First-principles data

Within MACE-MPA-0 (machine-learned potential), TiSn₂Ge₃Se₁₂ [P1] (remark: without LO-TO splitting) is found to have a top optical phonon of 283 cm-1. Bi₅InSr₂ [Cmmm] was studied in PET-MAD-S 1.6 (machine-learned potential) (remark: without LO-TO splitting), where its top optical phonon equals 120 cm-1. Within GGA-PBEsol, LuLaO₃ [P3m1] (-1.5% uniaxial strain parallel to [11-20]) (remark: without LO-TO splitting) is found to have a top optical phonon of 517 cm-1. Within PET-OMat-S (machine-learned potential), PbCo₄U [F-43m] (remark: without LO-TO splitting) is found to have a top optical phonon of 290 cm-1. Within PET-OMat-S (machine-learned potential), SnVS₄ [I-4] (remark: without LO-TO splitting) is found to have a top optical phonon of 437 cm-1. TiNb₄C₃ [P6₃/mmc] was studied in MACE-MPA-0 (machine-learned potential) (remark: without LO-TO splitting), where its top optical phonon equals 631 cm-1. Cd2Hg4Se3Te3 [P3m1] was studied in Stillinger-Weber (force field) (remark: without LO-TO splitting), where its top optical phonon equals 240 cm-1. ZnCd₅S₅Te [P3m1] was studied in Stillinger-Weber (force field) (remark: without LO-TO splitting), where its top optical phonon equals 439 cm-1. Cs2AgBiBr6 [Fm-3m] (+3% biaxial strain in the (111) plane, other dimensions held) was studied in GGA-PBEsol (remark: without LO-TO splitting), where its top optical phonon equals 157 cm-1. Experimentally, unstrained Cs2AgBiBr6 (Fm-3m) has a highest zone-centre phonon of 175 cm⁻¹ (single crystal, Raman spectroscopy at 532 nm). Within GGA-PBEsol, KInBr3 [R-3] (remark: without LO-TO splitting) is found to have a top optical phonon of 158 cm-1. Within PET-OMat-S (machine-learned potential), NiLaGeN [P4/nmm] (remark: without LO-TO splitting) is found to have a top optical phonon of 586 cm-1. Al₄NiCo₃ [P3m1] was studied in rVV10 (remark: without LO-TO splitting), where its top optical phonon equals 349 cm-1. Within HSE06, V₂TaHfGe₂ [P4mm] (remark: without LO-TO splitting) is found to have a top optical phonon of 350 cm-1. Within PET-OMat-S (machine-learned potential), CdFeHf₂ [P4/mmm] (remark: without LO-TO splitting) is found to have a top optical phonon of 161 cm-1. Within SevenNet-0 (machine-learned potential), CuRhCe₂Ge₄ [Amm2] (remark: without LO-TO splitting) is found to have a top optical phonon of 246 cm-1. Ge₄SSe₂Te [P2/m] was studied in SevenNet-l3i5 (machine-learned potential) (remark: without LO-TO splitting), where its top optical phonon equals 189 cm-1. Within PET-OMat-S (machine-learned potential), Ba₂SbSiAs [P2₁/m] (remark: without LO-TO splitting) is found to have a top optical phonon of 356 cm-1. Within SevenNet-l3i5 (machine-learned potential), Cu₂PtIr₃ [P4mm] (remark: without LO-TO splitting) is found to have a top optical phonon of 235 cm-1. Within PET-OMat-S (machine-learned potential), Cu₃Te₆BrCl₂ [P1] (remark: without LO-TO splitting) is found to have a top optical phonon of 212 cm-1. hexagonal diamond (C) was studied in GGA-PBEsol (remark: without LO-TO splitting), where its top optical phonon equals 1310 cm-1. In the lab, C (diamond, Fd-3m) shows a highest zone-centre phonon of 1332 cm⁻¹ (single crystal, Raman). AlCdSbSe [R3m] was studied in r²SCAN (remark: without LO-TO splitting), where its top optical phonon equals 343 cm-1. Ag₂Mg₂Sr [I4/mmm] was studied in r²SCAN (remark: without LO-TO splitting), where its top optical phonon equals 248 cm-1. Within SevenNet-0 (machine-learned potential), Mg2HfPO6 [R3] (remark: without LO-TO splitting) is found to have a top optical phonon of 770 cm-1. AlFeRu₂ [Fm-3m] was studied in LDA (remark: not the ground state; without LO-TO splitting), where its top optical phonon equals 353 cm-1. Within SevenNet-l3i5+D3(BJ) (machine-learned potential), TiAlCuSe₄ [I-4] (remark: without LO-TO splitting) is found to have a top optical phonon of 356 cm-1. Within MACE-MPA-0 (machine-learned potential), Ga₂AgMn [P4/mmm] (remark: without LO-TO splitting) is found to have a top optical phonon of 194 cm-1. WZnSe₄ [P2/c] was studied in GGA-PBEsol (remark: without LO-TO splitting), where its top optical phonon equals 267 cm-1. Within EAM (force field), CuPtCo₂ [P4mm] (remark: without LO-TO splitting) is found to have a top optical phonon of 287 cm-1. Within PET-OMat-S (machine-learned potential), SnZnV₄C₂ [P-6m2] (remark: without LO-TO splitting) is found to have a top optical phonon of 666 cm-1. PdCo₂Ni [P3m1] was studied in PET-OMat-S (machine-learned potential) (remark: without LO-TO splitting), where its top optical phonon equals 289 cm-1. Within PET-OMat-S (machine-learned potential), TiAl5TaCr2 [Cm] (remark: without LO-TO splitting) is found to have a top optical phonon of 369 cm-1. anti-CdCl2-type Cs2O [R-3m] (-1.5% biaxial strain in the (0001) plane) was studied in GGA-PBEsol (remark: without LO-TO splitting), where its top optical phonon equals 299 cm-1.